Calculated properties

[PBE+D3(BJ)] rhombohedral WS₂: wavenumber of the lowest-lying optical phonon at the Brillouin zone centre (negative if imaginary) = 296.3 1/cm
[PBEsol] MnVCS [#156], under biaxial strain of +1.2% in the (0001) plane: near-Fermi-level density of states (DOS, window half-width ≈ 0.2 eV) = 0.680 states/eV per atom, spin polarisation in the vicinity of the Fermi level = 5.70 %, largest atomic spin magnetic moment = 2.071 Bohr magnetons, energy difference ΔE with respect to the unstrained lattice = 2.905 meV/atom, mean in-plane normal stress in the tension-positive convention = 4.247 GPa
[PET-OMAD-S (machine-learned potential)] ordered Hf₀.₅Zr₀.₅N [#166], under biaxial strain of -2.25% in the (0001) plane: energy difference ΔE with respect to the unstrained lattice = 13.97 meV/atom, mean in-plane normal stress in the tension-positive convention = -8.755 GPa
[PET-OMAD-S (machine-learned potential)] HfZr₂CN₂ [#5], C2 ordering, 50% unlike pairs: cell volume per atom = 12.0 Å3/atom
[PET-MAD-S 1.6+D3(BJ) (machine-learned potential)] monoclinic HfO₂ [#14], under biaxial strain of +0.75% in the (001) plane: energy difference ΔE with respect to the unstrained lattice = 1.643 meV/atom, mean in-plane normal stress in the tension-positive convention = 3.102 GPa
[rev-vdW-DF2] ordered W₀.₂₅Mo₀.₇₅O₃ [#6], +2.4% strain along the [100] axis, no transverse cell relaxation: conduction-band effective mass = 1.16 m0
[PBEsol] VTiSi4 [Amm2]: cell volume per atom = 13.4 Å3/atom
[HSE03] LiBaLuTeO₆ [#216]: calculated E_g^dir = 4.226 eV
[CHGNet 0.3.0 (machine-learned potential)] Al₂O₃ [#160]: Hill-averaged shear modulus G_H = 90.42 GPa, polycrystalline Young's modulus (Hill) = 237.0 GPa, energy relative to the C2/m phase = 59.60 meV/atom, Poisson's ratio (Voigt–Reuss–Hill average) = 0.311, polycrystalline longitudinal elastic wave velocity v_l = 9.504 km s⁻¹, shear sound speed (polycrystalline) = 4.980 km s⁻¹ [experiment: Al2O3 (R-3c): Young's modulus 380 GPa (FP fiber), longitudinal speed of sound 10.8 km/s (ceramic, 298 K, density 3.90 g/cm3), transverse speed of sound 6360 m/s (ceramic, sample density 3.80 g/cm3); Al2O3 (phase not stated): shear modulus 148.14 GPa, Poisson's ratio 0.25 (298 K, approximate, typical value)]
[LDA (VWN)] ordered Mg₀.₇₅Zn₀.₂₅O [#25]: calculated E_g^dir = 2.812 eV
[MACE-MPA-0 (machine-learned potential)] FeMoPBi [#156]: cell volume per atom = 16.7 Å3/atom
[PBE] Si₆GeC₅ [#157], under biaxial strain of +1% in the (0001) plane: harmonic mean of the directional hole effective masses = 0.523 m0, energy difference ΔE with respect to the unstrained lattice = 2.966 meV/atom, mean in-plane normal stress in the tension-positive convention = 4.439 GPa
[r²SCANh] tetragonal LaNbO₄, P = 3 GPa (remark: doubtful: the step to a band edge, which was taken from another method's bands, may not hold here): calculated band gap = 5.50 eV [experiment: LaNbO4 (monoclinic fergusonite, C2/c) at ambient pressure: band gap 4.35 eV (powder, UV-vis diffuse reflectance)]
[LDA] 4H-GaSe: harmonic mean of the directional hole effective masses = 0.206 m0 [experiment: GaSe (P63mc): hole mass 1.17 m_e (film, 3 layers, in the basal plane, room-temperature ARPES)]
[SevenNet-l3i5+D3(BJ) (machine-learned potential)] LaYTa₂O₈ [#3], [001] axis strained uniaxially by +0.8%: cell volume per atom = 13.1 Å3/atom
[SevenNet-l3i5 (machine-learned potential)] MnFe₂Pd₂Ni₇ [#25]: Hill-averaged shear modulus G_H = 61.80 GPa, polycrystalline Young's modulus (Hill) = 165.2 GPa, Poisson's ratio (Voigt–Reuss–Hill average) = 0.336, polycrystalline longitudinal elastic wave velocity v_l = 5.242 km s⁻¹, shear sound speed (polycrystalline) = 2.603 km s⁻¹, Θ_D (elastic) = 380.0 K
[PBE] WMo₂ [#164]: near-Fermi-level density of states (DOS, window half-width ≈ 0.2 eV) = 0.551 states/eV per atom, mean Fermi speed = 7.635 10⁵ m/s
[r²SCAN+rVV10] GeBi₃SbSe₇ [#156]: calculated band gap = 0.51 eV
[Stillinger-Weber (force field)] Cd₄ZnS₂Te₃ [#160]: single-crystal elastic constant C44 = 23.23 GPa, Poisson's ratio (Voigt–Reuss–Hill average) = 0.286, polycrystalline longitudinal elastic wave velocity v_l = 3.852 km s⁻¹, shear sound speed (polycrystalline) = 2.107 km s⁻¹, Θ_D (elastic) = 227.8 K
[HSE06@PBE] Sn3GeO8 [Cmmm], -3% uniaxial strain along [001]: calculated band gap = 2.58 eV
[PBEsol] Sr₂ZrPbO₆ [#123] (remark: doubtful): harmonic mean of the directional hole effective masses = 1.237 m0
[SCAN] GaB₃P₄ [#215]: wavenumber of the lowest-lying optical phonon at the Brillouin zone centre (negative if imaginary) = 214.8 1/cm
[PBE0@PBE] HfZrSi2O8 [I-4m2]: calculated E_g^dir = 7.989 eV
[PBE+U] Ba₂NdFe₃O₈ [#123]: cell parameter a = 3.986 Å, c-axis lattice parameter = 12.06 Å